DFT results

NaNdSe2 (Fd-3m, No. 227) by PBE → mean atomic volume 28 Å³ per atom
GePO2F5 (C2) by r2SCAN → mean atomic volume 14 Å³ per atom
WNBr3 (Pmc21, No. 26) by r2SCAN+rVV10 → mean atomic volume 29 Å³ per atom
Cs2BiPaO6 (Fm-3m) by r2SCAN → mean atomic volume 17 Å³ per atom
U3IrPt2Sn3 (P-62m, No. 189) by PBE → mean atomic volume 22 Å³ per atom
NCl5 (R3m, No. 160) by r2SCAN+D4 → mean atomic volume 26 Å³ per atom
NaCaSb (P63/mmc, No. 194) by r2SCAN+rVV10 → mean atomic volume 28 Å³ per atom
Li13Pd3 (P4/nmm, No. 129) by r2SCAN → mean atomic volume 16 Å³ per atom
Si3O5(OH)2 (C2/c, No. 15) by r2SCAN+rVV10 → mean atomic volume 12 Å³ per atom
SrSm2BeO5 (Pmc21, No. 26) by HSE06 → mean atomic volume 12 Å³ per atom
MgZrF6 (R-3, No. 148) by r2SCAN → mean atomic volume 15 Å³ per atom
Ba2Co2O5 (C2/c, No. 15) by r2SCAN+U → mean atomic volume 16 Å³ per atom
TmPtCu3In (P63/mmc, No. 194) by r2SCAN → mean atomic volume 17 Å³ per atom
NpCuPO (P4/nmm, No. 129) by r2SCAN → mean atomic volume 15 Å³ per atom; vs measured: volume 14.57 Å³/atom (100 K, diffraction)
Ti3As2Se (P63/mmc) by r2SCAN → mean atomic volume 18 Å³ per atom
KNi2BiTe (I4mm, No. 107) by r2SCAN+rVV10 → mean atomic volume 24 Å³ per atom
Ag2CuSO4 (I4/mmm, No. 139) by r2SCAN+D4 → mean atomic volume 13 Å³ per atom
Sr2La2CoFeO8 (Pm, No. 6) by r2SCAN+U → mean atomic volume 13 Å³ per atom
Ag2MgTiS4 (C2/m) by r2SCAN → mean atomic volume 21 Å³ per atom
Li2PtPb (Fm-3m) by r2SCAN → mean atomic volume 16 Å³ per atom
K2CdPdF6 (Fm-3m, No. 225) by r2SCAN → mean atomic volume 16 Å³ per atom
La2Ge2Bi (P4/mbm) by r2SCAN → mean atomic volume 28 Å³ per atom
KLuTiO4 (P21/m, No. 11) by HSE06 → mean atomic volume 13 Å³ per atom
CsB2F7 (P-1, No. 2) by r2SCAN0 → mean atomic volume 17 Å³ per atom